Calculated properties

MACE-MPA-0 (machine-learned potential) gives Zn2SbTe in P-6m2 (remark: without LO-TO splitting) a highest zone-center phonon of 123 cm⁻¹.
DFT-PBEsol gives TiNb₂Mo₅ in I4/mmm (remark: without LO-TO splitting) a highest zone-center phonon of 288 cm⁻¹.
DFT-PBEsol predicts that V₃GaC₂ in P6₃/mmc (remark: without LO-TO splitting) has a highest zone-center phonon of 711 cm⁻¹.
DFT (r2SCAN) predicts that Ta₂W₄Mo in R3̄m (uniaxial strain ∥ [0001]: -0.8%) (remark: without LO-TO splitting) has a highest zone-center phonon of 240 cm⁻¹.
DFT (LDA) predicts that ScAgS₂ in P4̄2₁m (remark: without LO-TO splitting) has a highest zone-center phonon of 320 cm⁻¹.
r2SCAN+D4 predicts that delafossite AgAlO₂ in R3̄m (ε_biax = +1.6% in the (101̄0) plane) (remark: without LO-TO splitting) has a highest zone-center phonon of 689 cm⁻¹. In experiments on unstrained AgAlO2 (3-layer polytype, R-3m), the highest zone-centre phonon is 711 cm⁻¹ (powder, Raman).
DFT-PBEsol gives Sr₄Te₃ in R3̄m (0.5 GPa) (remark: without LO-TO splitting) a highest zone-center phonon of 152 cm⁻¹.
DFT (r2SCAN) gives La2NbAsO8 in I-4m2 (-1% biaxial strain in the (100) plane) (remark: without LO-TO splitting) a highest zone-center phonon of 893 cm⁻¹.
PET-OMat-S (machine-learned potential) predicts that In₂AlN₂As in P3m1 (in the unit cell of In₂AlN₂P) (remark: without LO-TO splitting) has a highest zone-center phonon of 725 cm⁻¹.
DFT-PBEsol gives rhombohedral BaTiO3 in R3m (-1.6% uniaxial strain along [1-100]) (remark: without LO-TO splitting) a highest zone-center phonon of 516 cm⁻¹. Measurements on unstrained BaTiO3 (R3m) find a highest zone-centre phonon of 522 cm⁻¹ (single crystal, Raman scattering).
DFT-PBEsol predicts that ZrNb₄ in R3̄m (remark: without LO-TO splitting) has a highest zone-center phonon of 186 cm⁻¹.
rev-vdW-DF2 predicts that Pb₂SnSe₂Te in P3̄m1 (remark: without LO-TO splitting) has a highest zone-center phonon of 137 cm⁻¹.
MACE-MPA-0 (machine-learned potential) gives CaRuNiO₆ in P312 (remark: without LO-TO splitting) a highest zone-center phonon of 637 cm⁻¹.
SevenNet-0 (machine-learned potential) gives NaMgAsO₄ in I4̄ (remark: without LO-TO splitting) a highest zone-center phonon of 803 cm⁻¹.
r2SCAN+D3(BJ) predicts that Cd₂Al₂O₅ in Ima2 (in the unit cell of Ca₂Al₂O₅) (remark: without LO-TO splitting) has a highest zone-center phonon of 795 cm⁻¹.
DFT (r2SCAN) predicts that Zn₂SnGeP₄ in I4̄ (under +2.4% shear between [100] and [001]) (remark: without LO-TO splitting) has a highest zone-center phonon of 375 cm⁻¹.